Calculated properties

Task: estimate the PBE0@PBE result for the (110) surface of antifluorite Rb2Se (space group Fm-3m) (23.0 Å film).
Answer: computed smallest direct gap 3.161 eV

Q: What does HSE give for the (11-20) surface plane of trigonal ordered AlP0.5As0.5 (space group P3m1) (9.9 Å slab)?
A: The computed smallest direct gap is 2.527 eV.

Q: What does PBE+D3(BJ) give for a sheet of 1T-HfSe2 (space group P-3m1) (thickness of 5 layers)?
A: The computed smallest direct gap is 1.377 eV.
Experimentally, bulk HfSe2 (1T, P-3m1) has a smallest direct gap of 2.02 eV (reflectivity).

Q: What does HSEsol give for a (001) film of FeS2 (approximately 8 Å thick, with Se on the outermost S sites)?
A: The computed smallest direct gap is 2.003 eV.

Task: estimate the DFT-LDA result for a sheet of rhombohedral SnSb2Te4 (space group R-3m) (layer count 1).
Answer: computed smallest direct gap 0.807 eV

Task: estimate the HSE result for a sheet of Sc2Ge2S5 (space group P-3m1) (1 layer).
Answer: computed smallest direct gap 1.484 eV

Q: What does r²SCAN give for monoclinic ordered Mg0.5Zn0.5O (space group Cm)?
A: The computed smallest direct gap is 2.496 eV.
Experimentally, Mg0.5Zn0.5O (alloy, P63mc) has a band gap of 4.5 eV (film).

Q: What does HSEsol give for a sheet of rhombohedral SnScSbTe4 (space group R3m) (layer count 1)?
A: The computed smallest direct gap is 0.830 eV.

Q: What does SCAN give for the (010) surface plane of monoclinic ordered Ga0.75Al0.25As (space group Cm) (10.2 Å slab)?
A: The computed smallest direct gap is 1.533 eV.
In experiments on Ga0.75Al0.25As (alloy, F-43m), the band gap is 1.81 eV (film, 300 K, direct, reflectivity).

Task: estimate the DFT-LDA result for the (100) surface plane of orthorhombic ordered InSe0.5S0.5 (space group Pmn21) (6.1 Å slab).
Answer: computed smallest direct gap 0.677 eV

Q: What does HSE06@PBE give for orthorhombic CsI3 (space group Pnma)?
A: The computed smallest direct gap is 2.813 eV.
As measured, CsI3 (Pnma) has a band gap of 1.79 eV (single crystal).

Q: What does GGA-PBE give for cubic Li2O (space group Fm-3m)?
A: The computed smallest direct gap is 5.243 eV.

Task: estimate the HSE06@PBE result for a sheet of r-BN (space group R3m) (2 layers).
Answer: computed smallest direct gap 6.001 eV
Experimentally, BN (hexagonal (layered), P63/mmc) has a smallest direct gap of 6.42 eV (film, 300 K, photocurrent excitation spectroscopy).

Task: estimate the WC result for the (110) surface plane of chalcopyrite MgSiAs2 (6.3 Å slab).
Answer: computed smallest direct gap 0.388 eV
In the lab, bulk MgSiAs2 (I-42d) shows a band gap of 1.83 eV.

Task: estimate the HSE06@PBE result for a (100) film of Al2O3 (thickness ≈ 12 Å).
Answer: computed smallest direct gap 6.191 eV

Q: What does WC give for the (11-20) surface plane of rhombohedral YTlS2 (space group R-3m) (4.0 Å slab)?
A: The computed smallest direct gap is 2.475 eV.

Q: What does HSE06@PBE give for the (001) surface plane of monoclinic SnZnO3 (space group C2/m) (18.0 Å slab)?
A: The computed smallest direct gap is 2.706 eV.
Measurements on bulk SnZnO3 (R-3) find a band gap of 3.7 eV (powder, optical absorption).

Q: What does GGA-PBEsol give for the (100) surface plane of orthorhombic ordered InTe0.5S0.5 (space group Pmn21) (6.3 Å slab)?
A: The computed smallest direct gap is 0.251 eV.

Task: estimate the rSCAN result for monoclinic ordered AlP0.75As0.25 (space group Cm).
Answer: computed smallest direct gap 2.044 eV

Q: What does GGA-PBE give for orthorhombic PbNa2O2 (space group P212121)?
A: The computed smallest direct gap is 2.380 eV.

Q: What does DFT-LDA give for a sheet of monoclinic MoW2S6 (space group Cm) (layer count 1)?
A: The computed smallest direct gap is 1.851 eV.

Q: What does HSE give for the (11-20) surface plane of trigonal Sn2GeSTe2 (space group P3m1) (6.3 Å slab)?
A: The computed smallest direct gap is 0.832 eV.

Q: What does HSE06@PBE give for rhombohedral ordered Sr0.5Ca0.5Br2 (space group R-3m)?
A: The computed smallest direct gap is 5.597 eV.

Task: estimate the GGA-PBEsol result for the (11-20) surface of Ga2PAs (space group P3m1) (3.9 Å film).
Answer: computed smallest direct gap 1.819 eV
Experimentally, GaP0.5As0.5 (alloy, F-43m) has a smallest direct gap of 2.04 eV (polycrystal, 1e+17 carriers per cm³, 300 K, electroreflectance).

Task: estimate the rev-vdW-DF2 result for a sheet of 2H-MoTe2 (layer count 1).
Answer: computed smallest direct gap 1.125 eV
Experimentally, bulk MoTe2 (P63/mmc) has a smallest direct gap of 1.06 eV (spectroscopic ellipsometry).

Q: What does HSE06@PBE give for rhombohedral PbBaSSe (space group R3m)?
A: The computed smallest direct gap is 2.318 eV.

Task: estimate the PBE+D3(BJ) result for the (010) surface plane of monoclinic ordered In0.5Al0.5P (space group Cm) (6.0 Å slab).
Answer: computed smallest direct gap 1.292 eV
In the lab, In0.5Al0.5P (alloy, F-43m) shows a smallest direct gap of 2.69 eV (film, 5 K).

Q: What does PBE0@PBE give for the (10-10) surface plane of 2H-Si (10.0-Å-thick slab passivated with hydrogen) (remark: doubtful: differences from other cells or methods may come from unequal k-meshes, smearings or other settings)?
A: The computed smallest direct gap is 2.172 eV.
In the lab, bulk Si (phase not stated) shows a smallest direct gap of 3.4 eV (4 K).

Task: estimate the HSEsol result for the (010) surface plane of monoclinic ordered Hf0.5Ti0.5O2 (space group P21/m) (3.6 Å slab) (remark: doubtful: the cells may differ in a second way, such as a distortion that only some of them made, so their differences needn't come from the stated change).
Answer: computed smallest direct gap 5.518 eV

Task: estimate the HSE result for a sheet of monoclinic BiSbTe3 (space group C2/m) (thickness of 2 layers).
Answer: computed smallest direct gap 0.738 eV

Q: What does GGA-PBE give for the (11-20) surface of Sn2CGe (space group R3m) (4.0 Å film)?
A: The computed smallest direct gap is 0.591 eV.

Q: What does DFT-LDA give for rhombohedral SbVC2 (space group R3m) (remark: doubtful: the gap is so narrow that the bands may be crossed or inverted)?
A: The computed smallest direct gap is 0.754 eV.